Calculated properties

evGW0@r²SCAN gives cubic lead hafnate (space group Pm-3m) a calculated energy band gap of 3.0 eV. Experimentally, PbHfO3 (perovskite, Pbam) has a band gap of 3.4 eV (optical measurement).
GW (G₀W₀@HSE06) predicts that GaScCl₆ (space group C2) has a calculated energy band gap of 6.5 eV.
HSEsol predicts that Ge₃As₂Sb (space group C2/m) ((001) biaxial strain, ε = +1.5%) has a calculated energy band gap of 0.6 eV.
AM05 gives AgK₂Cs₃Sb₂ (space group R-3m) (biaxially strained by -3.6% in the (10-10) plane, cell otherwise fixed) a calculated energy band gap of 1.2 eV.
evGW@r²SCAN predicts that Al₄Se₄TeS (space group Pmm2) ((100) biaxial strain, ε = -1.5%) has a calculated energy band gap of 4.1 eV.
HSE06+D3(BJ) gives InGa3Tl4Se8 (space group P3m1) (+0.5% biaxial strain in the (0001) plane) a calculated energy band gap of 0.4 eV.
DFT-HSE06 gives Sn₂YLaSb₂O₁₂ (space group P31m) (biaxially strained by +2.25% in the (0001) plane, cell otherwise fixed) a calculated energy band gap of 3.3 eV.
DFT-r2SCAN predicts that AuCa₂O₂Cl (space group R-3m) ((0001) biaxial strain, ε = +2%) has a calculated energy band gap of 3.2 eV.
r²SCAN+rVV10 predicts that NbRu5CoAl5 (space group I-4m2) (at 6 GPa) has a calculated energy band gap of 0.0 eV.
DFT-PBEsol gives NiFePt₂Co₆ (space group Amm2) a calculated energy band gap of 0.0 eV.
rev-vdW-DF2 gives SiBr3 (space group R-3) a calculated energy band gap of 3.8 eV.
HISS gives Cu₃CS₄ (space group I-42m) (ε_[001] = -0.5%, uniaxial) a calculated energy band gap of 0.0 eV.